Calculated properties

| crystal | symmetry | experiment | theory | result |
|---|---|---|---|---|
| tetragonal SrRh2SnP | P4/nmm, no. 129 | - | r2SCAN meta-GGA | maximum ρλ over the transport axes 27.5 ×10⁻¹⁶ Ω m² |
| ZrPd4As2 | P42/mnm | - | r2SCAN meta-GGA | average partial charge on zirconium by Bader partitioning 1.71 e; average partial charge on palladium by Bader partitioning -0.28 e; average partial charge on arsenic by Bader partitioning -0.30 e |
| orthorhombic BaHf4N6 | Cmcm, no. 63 | - | r2SCAN meta-GGA | bulk modulus B0 193 GPa |
| monoclinic C6H4N2S4 | P21/c, no. 14 | - | r²SCAN+rVV10 | hole effective mass mh* at 3° from the (100) normal 1.6 mₑ; mh* along b 14 mₑ; hole effective mass at 3 degrees from the crystallographic c direction 15 mₑ |
| orthorhombic Cs4AuF | Cmcm, no. 63 | - | r2SCAN meta-GGA | net magnetization 0.1 μB/atom |
| orthorhombic La6AlSi2 | Immm, no. 71 | - | r2SCAN meta-GGA | CIELAB lightness L* 80; CIE 1976 a* coordinate -1; colour coordinate b* 2; CIELAB chroma C* 2 |
| LaScTe3 | Pnma | - | r2SCAN meta-GGA | r2SCAN gap without SOC 0.06 eV |
| tetragonal LaAuZnAl2 | I-4m2, no. 119 | - | r2SCAN meta-GGA | shear modulus of elasticity 40.5 GPa; E 105 GPa; Poisson ratio (ν) 0.30; ρ 7.35 g/cm^3; inverse volume compressibility 87.8 GPa; universal anisotropy index A^U 0.18 |
| NaMg2VF8 | Cmmm | - | r²SCAN+U | mean atomic volume 12 A^3/atom |
| rhombohedral Sc3MnFe8 | R3m, no. 160 | - | r2SCAN meta-GGA | magnetisation μ0M 1.33 T; electron spin polarisation at εF -65 % |
| triclinic C6H16Cu2N2O12 | P-1, no. 2 | volume = 9.22 Å³/atom (293 K, diffraction) | r²SCAN+rVV10 | mean atomic volume 9 A^3/atom |
| orthorhombic BaNi2Cu3 | Cmcm, no. 63 | - | r2SCAN meta-GGA | interband ε2 at 0.5 eV 62; interband ε2 at 0.75 eV 44; interband ε2 at 1 eV 33; interband ε2 at 1.25 eV 30; interband ε2 at 1.5 eV 28; interband ε2 at 2 eV 17 |
| Li2VOF4 | Cc | - | r²SCAN+U | magnetisation μ0M 0.13 T |
| tetragonal SrMnGe | P4/nmm, no. 129 | - | HSE06 hybrid DFT | computed min. direct gap 0.28 eV |
| monoclinic LiUI6 | C2, no. 5 | - | HSE06 hybrid DFT | computed Eg 1.7 eV |
| Sr2CaPt7Al2 | R-3m | - | r2SCAN meta-GGA | interband ε2 at 3 eV 9.5; interband ε2 at 5 eV 4.7 |
| tetragonal Zr3Au4 | I4/mmm, no. 139 | - | r2SCAN meta-GGA | number of interstitial electrons per formula unit 0.18 |
| tetragonal Ca2FeAsO6 | P4mm, no. 99 | - | r²SCAN+U | mean atomic volume 12 A^3/atom |
| orthorhombic Cu3AuGe | Cmcm, no. 63 | - | r2SCAN meta-GGA | interband ε2 at 0.5 eV 35; interband ε2 at 0.75 eV 30; interband ε2 at 1 eV 41; interband ε2 at 1.25 eV 35; interband ε2 at 1.5 eV 29; interband ε2 at 2 eV 13 |
| tetragonal Y2Au2In | P4/mbm, no. 127 | - | r2SCAN meta-GGA | number of 4d electrons per yttrium atom in filled states 2.1; Y 4d-band center vs. EF (occupied states) -2.59 eV; number of 5d electrons per gold atom in filled states 9.5; Au 5d-band center vs. EF (occupied states) -5.17 eV; number of 5s electrons per indium atom in filled states 1.3; In 5s-band center vs. EF (occupied states) -5.55 eV |
| trigonal CsHgIrF6 | P312, no. 149 | - | r2SCAN meta-GGA | average partial charge on cesium by Bader partitioning 0.96 e; average partial charge on mercury by Bader partitioning 1.21 e; average partial charge on iridium by Bader partitioning 1.80 e; average partial charge on fluorine by Bader partitioning -0.66 e |
| cubic Ra2ZrSnO6 | Fm-3m, no. 225 | - | r²SCAN shifted to the HSE06 gap | direct optical absorption onset E_onset at 10 μm⁻¹ 6.32 eV; direct optical absorption coefficient α at λ = 589 nm 0.00 per μm; ideal solar cell efficiency η (thickness L = 0.5 μm, direct absorption) 0.0 % |
| tetragonal SrVRh2 | P4/mmm, no. 123 | - | r2SCAN meta-GGA | computed Eg 0.0 eV |
| orthorhombic CaEuRh2Sn4 | Amm2, no. 38 | - | r2SCAN meta-GGA | Rh–Sn nearest-neighbor distance 2.73 Å; Ca–Rh nearest-neighbor distance 3.05 Å; Eu–Rh nearest-neighbor distance 3.05 Å |
| tetragonal MgHf6In | P4/mmm, no. 123 | - | r2SCAN meta-GGA | DOS at the Fermi level 0.89 per eV per atom |
| Y3Rh7Pt2 | R-3m | - | r2SCAN meta-GGA | number of 4d electrons per yttrium atom in filled states 1.9; Y 4d-band center vs. EF (occupied states) -2.50 eV; number of 4d electrons per rhodium atom in filled states 8.3; Rh 4d-band center vs. EF (occupied states) -2.54 eV; number of 5d electrons per platinum atom in filled states 8.9; Pt 5d-band center vs. EF (occupied states) -3.40 eV |
| rhombohedral Ca3Mg7Cu2 | R-3m, no. 166 | - | r2SCAN meta-GGA | formation energy per atom -0.1 eV per atom |
| monoclinic La3BiNTe | P21/m, no. 11 | - | r²SCAN+rVV10 | formation energy per atom -1.5 eV per atom |
| C30H18F12N6P2RhS6 | C2/m | - | r²SCAN+rVV10 | mean Bader basin volume V_Bader of Rh 13.2 Å3; mean Bader basin volume V_Bader of C 9.9 Å3; mean Bader basin volume V_Bader of P 2.2 Å3; mean Bader basin volume V_Bader of N 11.1 Å3; mean Bader basin volume V_Bader of H 5.9 Å3; mean Bader basin volume V_Bader of S 23.9 Å3 |
| La2In2Sn | C2/m | - | r2SCAN meta-GGA | absorption cross section per particle volume (C_abs/V) for a small sphere immersed in water, 400 to 700 nm 15 μm²/μm³; absorption cross section per particle volume (C_abs/V) for a small sphere immersed in water, 700 to 1350 nm 5.0 μm²/μm³ |
| orthorhombic CuTa2O6 | - | - | HSE06 hybrid DFT | max. abs. magnetic moment per Cu atom (within atomic spheres) 0.76 Bohr magnetons |
| orthorhombic Ga2ThBr6 | Pnnm, no. 58 | - | r²SCAN+rVV10 | formation energy per atom -1.3 eV per atom |